Computed values

P$_2$SnZn (P-4m2) was studied in r2SCAN (remark: without LO-TO splitting), where its highest Γ-point phonon frequency equals 336 cm⁻¹.
Within SevenNet-0+D3(BJ) (machine-learned potential), BaS$_3$Si (C2/m) (remark: without LO-TO splitting) is found to have a highest Γ-point phonon frequency of 538 cm⁻¹.
CuIr$_2$Ta (Immm) was studied in r2SCAN, where its near-Fermi-level density of states (DOS, window half-width ≈ 0.4 eV) equals 0.509 states/eV per atom.
S$_2$V (R3m) (-2.4% uniaxial strain along [1-100]) was studied in rVV10, where its mean atomic volume equals 17.6 Å3/atom.
Within rVV10, PbMn2I6 (C2/m) is found to have a total magnetic moment per atom of 1.11 μB per atom.
Within PET-OMat-S (machine-learned potential), CoMnSnTi (F-43m) (+1.5% biaxial strain in the (001) plane) is found to have a lowest optical phonon frequency at Γ (imaginary shown as negative) of 204.4 cm⁻¹.
Within HSE06, Pd$_5$Sn (C2) is found to have a computed bandgap energy of 0.00 eV.
Within SG4, CdMg$_2$S$_4$Zn (R3m) is found to have a mean atomic volume of 17.5 Å3/atom.
Within HSE06, AlN$_3$Sc$_2$ (I4/mmm) (+2.25% uniaxial strain along [001]) is found to have an a-axis length of 3.093 angstrom, a unit-cell edge length c of 13.28 angstrom, a theoretical density of 4.153 g/cc, a ⟨d$_{NN}$⟩ of 2.125 angstrom, a minimum first-shell coordination distance d$_{min}$ of Al of 2.108 angstrom and a maximum first-shell bond length around aluminum of 2.187 angstrom.
HfN$_4$VZr$_2$ (P3m1) was studied in PET-OMat-S (machine-learned potential), where its mean atomic volume equals 11.1 Å3/atom.
In$_4$IrLa$_2$Pd (Amm2) was studied in HSE06, where its near-Fermi-level density of states (DOS, window half-width ≈ 0.4 eV) equals 0.483 states/eV per atom, its isotropic shear modulus μ (Hill approximation) equals 30.61 GPa, its VRH Young's modulus equals 81.76 GPa, its max. Γ phonon freq. (computed cell) equals 153.6 cm⁻¹, its formation energy referenced to the Cmcm phases of LaIrIn$_2$ and LaPdIn$_2$ equals 7.392 meV/atom and its Hill-averaged Poisson ratio equals 0.336.
MoNScSn (P6$_3$mc) was studied in MS2 (remark: doubtful: it includes the strain energy of another functional's geometry), where its formation enthalpy equals -0.78 eV atom⁻¹.
MgPbS$_4$SnZn (P2/m) was studied in r2SCAN, where its theoretical density equals 5.331 g/cc, its ⟨d$_{NN}$⟩ equals 2.688 angstrom, its a-axis length equals 6.724 angstrom, its cell length b equals 3.870 angstrom, its unit-cell edge length c equals 6.888 angstrom and its angle between the a and c axes of the conventional cell equals 109.1 °.
Experiment gives CuLaO2 (R-3m) a volume of 18.10 Å³/atom (diffraction). Within r2SCAN, CuLaO$_2$ (P6$_3$/mmc) is found to have a mean atomic volume of 18.1 Å3/atom.
Within r²SCAN+D3(BJ), S$_2$Sb (C2/m) (remark: without LO-TO splitting) is found to have a highest Γ-point phonon frequency of 485 cm⁻¹.
CdHfZn$_4$ (P6/mmm) was studied in rMS-RPBEl, where its near-Fermi-level density of states (DOS, window half-width ≈ 0.2 eV) equals 0.292 states/eV per atom.
Experiment gives unstrained BP (zinc blende, F-43m) a highest zone-centre phonon of 794 cm⁻¹ (300 K, Raman scattering). cubic BP (+3% shear strain between [110] and [001]) was studied in HSE06 (remark: without LO-TO splitting), where its highest Γ-point phonon frequency equals 859 cm⁻¹.
Al2In2PAsSb2 (Cm) (-0.5% uniaxial strain along [100]) was studied in HSE06, where its maximum first-shell bond length around indium equals 2.807 angstrom and its ⟨ε$_⊥$⟩ equals 0.117 %.
Within r²SCANh, M'-type GdO$_4$Ta is found to have a largest local magnetic moment (spin contribution) of 6.945 μ_B.
Experimentally, HgTl (Pm-3m) has a volume of 25.64 Å³/atom (diffraction). Within r2SCAN, HgTl (Pm-3m) is found to have a mean atomic volume of 28.2 Å3/atom.
Ag$_4$MgTi (Cmmm) was studied in HSE03, where its computed bandgap energy equals 0.00 eV.
Within PBEsol, InGaAl2Sb2As2 (Cm) is found to have a near-Fermi-level density of states (DOS, window half-width ≈ 0.4 eV) of 0.436 states/eV per atom and a max. Γ phonon freq. (computed cell) of 262.5 cm⁻¹.
Cs3NaMoWO8 (P3m1) (+0.5% biaxial strain in the (0001) plane) was studied in PET-MAD-S 1.6 (machine-learned potential), where its mean atomic volume equals 20.7 Å3/atom.
AuNbRh (I4mm) was studied in revTPSS (remark: doubtful: it includes the strain energy of another functional's geometry), where its formation enthalpy equals -0.28 eV atom⁻¹.
Within LDA, Al$_4$Ga$_3$InSb$_8$ (R3m) (remark: doubtful: the gap is so narrow that the bands may be inverted) is found to have a direction-averaged hole mass m$_h$ (harmonic mean) of 0.126 mₑ.
Ag$_{10}$AuPt (Fmmm) was studied in HSE06, where its near-Fermi-level density of states (DOS, window half-width ≈ 0.4 eV) equals 0.232 states/eV per atom and its formation energy referenced to the Pmmm phases of Ag$_5$Pt and Ag$_5$Au equals -3.585 meV/atom.
Within r2SCAN, La$_4$N$_2$S$_3$ (C2/c) (-3% uniaxial strain along [010]) is found to have a static dielectric constant κ of 19.9.
Within r2SCAN, O$_2$SiV (R-3m) is found to have a formation enthalpy of -1.82 eV atom⁻¹.
Within PBEsol, MoCu2 (Fd-3m) (on the lattice of MoNi2) is found to have a near-Fermi-level density of states (DOS, window half-width ≈ 0.2 eV) of 0.785 states/eV per atom and a Drude plasma energy ħω_p averaged over directions of 4.420 eV.
Within r2SCAN, CsLu$_2$O$_4$Rb (P-6m2) is found to have a formation enthalpy of -2.91 eV atom⁻¹.
trigonal MoHfSe3Te (P3m1, trigonal) was studied in rVV10 (remark: without LO-TO splitting), where its highest Γ-point phonon frequency equals 307 cm⁻¹.
CoNi3Ag2 (P2/m) (on the lattice of CoNi3Cu2) was studied in r2SCAN, where its ⟨d$_{NN}$⟩ equals 2.384 angstrom and its average Ag-site bond length (12 nearest neighbors) equals 2.514 angstrom.